* Mg2ZnTe3 (space group P63/mcm): HSEsol computed bandgap energy 1.46 eV
* SiSn (space group P-6m2), at 2 GPa: GFN1-xTB (tight binding) (remark: without LO-TO splitting) ω<sub>max</sub>(Γ) 497 cm-1
* α-cristobalite SiO<sub>2</sub> (space group No. 92): r2SCAN-L cell volume per atom 13.9 Å^3/atom; vs experimental value: volume = 14.27 Å³/atom (296 K, diffraction)
* Co<sub>3</sub>CdO<sub>4</sub> (space group No. 160): PBEsol+DMFT (remark: not the ground state) maximum dynamically screened moment of a d shell in the paramagnetic state 2.857 Bohr magnetons, max. instantaneous d moment 2.882 Bohr magnetons
* M'-TaYO<sub>4</sub> (space group No. 13), +4.5% [010]/[100] shear strain: r2SCAN computed bandgap energy 4.60 eV; vs experimental value: TaYO4 (P2/c): optical gap = 5.1 eV (at an unstated temperature, from absorption and luminescence, on a powder)
* Bi<sub>2</sub>CaO<sub>6</sub> (space group No. 162), biaxially strained by -1% in the (0001) plane: r2SCAN lowest zone-centre optic mode frequency (negative when imaginary) 73.51 cm-1
* As<sub>4</sub>Se<sub>5</sub> (space group No. 11), at 6 gigapascals: r2SCAN+D3(BJ) lowest zone-centre optic mode frequency (negative when imaginary) 21.32 cm-1
* CaNaTeI (space group No. 160): r2SCAN cell volume per atom 34.0 Å^3/atom
* PbAg<sub>2</sub>S<sub>3</sub> (space group No. 36): HSE06 (remark: doubtful: the gap is so narrow that the bands may be crossed or inverted) computed bandgap energy 0.11 eV
* Ag<sub>3</sub>Cd<sub>2</sub>Sr (space group No. 191): PBEsol electrical resistivity at 300 K 9.8 μΩ·cm
* WVSiN (space group Pmm2): PET-MAD-S 1.6 (machine-learned potential) lowest zone-centre optic mode frequency (negative when imaginary) 196.7 cm-1
* Sn<sub>2</sub>Au<sub>2</sub>Ba (space group No. 11): r2SCAN K<sub>0</sub> 66 GPa
* ordered CuIn<sub>0.5</sub>Ga<sub>0.5</sub>Se<sub>2</sub> (space group No. 82): MS0 computed E<sub>g</sub>^dir 0.182 eV
* Na6Ga2As3P (space group Cm): PET-OMat-S (machine-learned potential) formation energy per atom -0.44 eV/atom
* CaLi<sub>2</sub>OSe (space group No. 123): r2SCAN electron band mass 0.41 mₑ
* NbHf<sub>2</sub>YO<sub>8</sub> (space group No. 82): MACE-MPA-0 (machine-learned potential) lowest zone-centre optic mode frequency (negative when imaginary) 89.69 cm-1